Calculated properties

orthorhombic WRh in Pmma, +2.4% equibiaxial strain in (010) by HSE → electronic DOS in a window of about ±0.2 eV centered on the Fermi energy 0.621 states/eV per atom, mean carrier speed at the Fermi energy 5.893 10⁵ m/s, ΔE vs. the undeformed cell 34.21 meV/atom, direction-averaged in-plane stress σip (positive for tension) 14.92 GPa
cubic Pd2AgZn in Fm-3m, at 4 GPa by HSE → computed E_gap 0.00 eV
triclinic KScTeSe in P1 by r²SCAN → volume per atom 29.4 Å³/atom
monoclinic AgZnInS3 in Cm by evGW0@r2SCAN → computed E_gap 1.62 eV
monoclinic MgAlBF8 in Cm by vdW-DF2 → formation enthalpy -3.51 eV/atom
LaCN2Br in P21/m by GGA-PBEsol → static dielectric constant κ 14.2
tetragonal VGa2F4 in I4/mmm by DFT-LDA → maximum atom-resolved spin moment 1.838 μ_B
cubic YRu in Pm-3m by PET-OMAD-S (machine-learned potential) → formation enthalpy -0.22 eV/atom
SrPbO3 in C2/m by r2SCAN+rVV10 → hole effective mass (harmonic mean over directions) 1.758 m_e
hexagonal SrCu2Al in P6_3/mmc by PET-OMat-S (machine-learned potential) → elastic modulus C44 10.65 GPa, Poisson's ratio (Hill) 0.304, isotropic aggregate VP 4.239 km s⁻¹, polycrystalline shear wave velocity 2.249 km s⁻¹, Debye temperature from elastic wave velocities 269.2 K
monoclinic ordered InTe0.25S0.75 in Pm by PET-MAD-S 1.6 (machine-learned potential) → formation enthalpy -0.61 eV/atom
tetragonal YRuRh2C in P4/mmm by PET-OMat-S (machine-learned potential) → bulk modulus B0 201 GPa
tetragonal Sc4Zr2ZnGaC2 in I4/mmm by HSE → volume per atom 17.9 Å³/atom
tetragonal La3AuIn2 in P4/mmm by DFT-LDA → formation enthalpy -0.60 eV/atom
orthorhombic Ru2PdAl3 in Cmmm by DFT-LDA → formation enthalpy -0.83 eV/atom
monoclinic CaGaTaO5 in C2/c by GGA-PBEsol → static dielectric constant κ 33.8
trigonal Ga3BP3Sb in P3m1 by N12 → volume per atom 19.4 Å³/atom
tetragonal WPd4 in I4/m by vdW-DF-C09 → computed E_gap 0.00 eV
MoCo2 in Cmcm by r2SCAN+rVV10+SOC → electronic DOS in a window of about ±0.2 eV centered on the Fermi energy 1.013 states/eV per atom
rhombohedral AuAg in R-3m by HSE → electronic DOS in a window of about ±0.2 eV centered on the Fermi energy 0.231 states/eV per atom, mean carrier speed at the Fermi energy 15.90 10⁵ m/s
KCu3SSe in P3m1 by DFT-LDA → effective mass of electrons 0.34 m_e
AlAs, +0.75% equibiaxial strain in (001) by GGA-PBEsol → volume per atom 23.1 Å³/atom; vs measured: unstrained AlAs (F-43m): volume = 22.67 Å³/atom (diffraction)
orthorhombic Ta5W in Cmmm by r2SCAN-L → volume per atom 17.8 Å³/atom
hexagonal SrAuAs in P-6m2 by GGA-PBEsol → volume per atom 24.3 Å³/atom